Hf3ZrTi2Au3Cu3 in Cmm2
functional: r²SCAN+rVV10
density of electronic states g(E) within roughly 0.4 eV on either side of the Fermi level: 0.513 states/eV per atom
mixing energy relative to HfTiAuCu and HfZrAuCu in the P4mm structure: 9.267 meV atom⁻¹

ordered Ga0.4Al0.6N in R3m, rhombohedral
functional: MACE-MPA-0 (machine-learned potential)
isotropic shear modulus μ (Hill approximation): 107.0 GPa
Hill-averaged Young's modulus: 267.5 GPa
C11: 352.1 GPa
C12: 105.2 GPa
C13: 74.67 GPa
C33: 393.4 GPa

GaAlB2As2P2 in Pm
functional: LDA
largest normal-mode wavenumber at the simulation cell's Brillouin-zone center: 688.4 cm^-1
isotropic shear modulus μ (Hill approximation): 72.08 GPa
Hill-averaged Young's modulus: 175.4 GPa
Voigt-Reuss-Hill Poisson ratio ν_VRH: 0.217
theoretical Vickers hardness (Hv, empirical model): 10.88 GPa
polycrystalline longitudinal elastic wave velocity vl: 6.924 km s⁻¹

wurtzite indium mononitride in P6_3mc, hexagonal, ε_biax = -3% in the (10-10) plane
functional: r²SCAN
energy difference ΔE with respect to the unstrained lattice: 20.54 meV atom⁻¹
mean in-plane stress σ∥ (positive = tensile): -6.865 GPa

BaPdInAl in R3m, rhombohedral
functional: PET-OMat-S (machine-learned potential)
C44: 16.86 GPa
Voigt-Reuss-Hill Poisson ratio ν_VRH: 0.316
polycrystalline longitudinal elastic wave velocity vl: 3.431 km s⁻¹
vt (polycrystal): 1.780 km s⁻¹
Debye temperature ΘD from the average sound velocity: 196.4 K

Ba6S5Te in C2/m, monoclinic, [001]–[010] shear strain: +6.75%
functional: HSE06
computed Eg^dir: 2.863 eV

BaSrB2S5 in P1
functional: r²SCAN
volumetric mass density: 2.795 g/cc
mean nearest-neighbour distance: 2.077 Å
length of lattice vector a: 5.660 Å
cell parameter along the b axis: 6.334 Å
lattice parameter c: 7.958 Å

Cu2O (red copper oxide) in Pn-3m, cubic
functional: HSE06
computed Eg^dir: 2.030 eV
experiment: band gap 2.17 eV (300 K, direct)

ordered Sn0.6Ge0.2Si0.2 in R3m, rhombohedral
functional: MS-B86bl
formation energy per atom: 0.11 eV per atom

La2W4SiGe3C2 in I4mm, -1.6% uniaxial strain along [110]
functional: r²SCAN
mean ε_trans: 0.348 %

Ga3P2Sb in P-4m2, tetragonal, same cell size and shape as Al3P2Sb
functional: HSE06
computed bandgap energy: 1.13 eV
experiment: Ga3P2Sb (alloy, F-43m): band gap 1.65 eV (film)

La2Rh4ZnGe3 in P-4m2, tetragonal
functional: TPSS
remark: doubtful: it includes the strain energy of another functional's geometry
formation energy per atom: -0.82 eV per atom

LaYO2 in R-3m, rhombohedral, under 1.5 GPa pressure
functional: r²SCAN
cell volume per atom: 20.6 Å³/atom

YScIn2N4 in P4mm, tetragonal, ε_biax = -1% in the (001) plane
functional: PBEsol
lowest optical-branch frequency at the BZ center (negative for an imaginary mode): 102.0 cm^-1

KRbCl2F2 in Cmcm, orthorhombic
functional: SevenNet-l3i5 (machine-learned potential)
formation energy per atom: -1.85 eV per atom

InYAl in P6_3/mmc, hexagonal
functional: HSE06
cell volume per atom: 22.9 Å³/atom

ZrTaSi in I4/mmm, tetragonal, [001]–[100] shear strain: +4.5%
functional: optB88-vdW
density of electronic states g(E) within roughly 0.2 eV on either side of the Fermi level: 0.528 states/eV per atom
energy difference ΔE with respect to the unstrained lattice: 9.061 meV atom⁻¹
τ_shear: 3.499 GPa

Ta2CrIr in P4/mmm, at 4 GPa
functional: r²SCAN
cell volume per atom: 15.1 Å³/atom

SrAuPtSi2 in I-4m2, tetragonal
functional: WC
density of electronic states g(E) within roughly 0.2 eV on either side of the Fermi level: 0.468 states/eV per atom

Mg3TaRh4 in R-3m, rhombohedral
functional: HSE06
computed bandgap energy: 0.00 eV

Ta2W3Mo2 in R-3m, rhombohedral
functional: PET-MAD-S 1.6 (machine-learned potential)
lowest optical-branch frequency at the BZ center (negative for an imaginary mode): 116.4 cm^-1

Zn3Al2O6 in R3m, rhombohedral
functional: PBEsol
cell volume per atom: 10.5 Å³/atom

Zn3S2Se in P-4m2, tetragonal
functional: revTPSS
computed Eg^dir: 1.870 eV

ordered La5Mg0.5Cd0.5 in I4/mmm, tetragonal
functional: PBEsol
remark: without LO-TO splitting
maximum zone-center phonon frequency (no LO-TO splitting): 204 cm^-1

Ba3Lu2O6 in I4/mmm, tetragonal
functional: r²SCAN+D3(BJ)-ATM
lowest optical-branch frequency at the BZ center (negative for an imaginary mode): 54.57 cm^-1
mean high-frequency relative permittivity: 3.936
long-wavelength index of refraction (isotropic average): 1.984
extraordinary minus ordinary refractive index: 0.060

YNbP2 in R-3m
functional: HSE06
density of electronic states g(E) within roughly 0.2 eV on either side of the Fermi level: 0.291 states/eV per atom
mean Fermi speed: 5.308 10⁵ m/s

Zr2PbGeS6Se2 in Cm, at 6 GPa
functional: r²SCAN+D3(BJ)
lowest optical-branch frequency at the BZ center (negative for an imaginary mode): 46.70 cm^-1

RuPd2NiGe2 in P-4m2, tetragonal, +1% [001] uniaxial strain
functional: r²SCAN+rVV10
cell volume per atom: 14.2 Å³/atom

C49 TiSi2 in Cmcm, -2% biaxial strain in the (100) plane
functional: OFR2
computed bandgap energy: 0.00 eV
experiment: unstrained TiSi2 (C49, Cmcm): band gap 0 eV (metallic, no gap)

Ga2Al4N5P in P3m1, trigonal, ε_biax = +2.25% in the (11-20) plane
functional: PBEsol
computed bandgap energy: 0.00 eV

K2S in Pnma
functional: r²SCAN
computed Eg^dir: 2.902 eV

Ag2CuSbS4 in I-42m, tetragonal
functional: PBEsol
bulk modulus B0: 68 GPa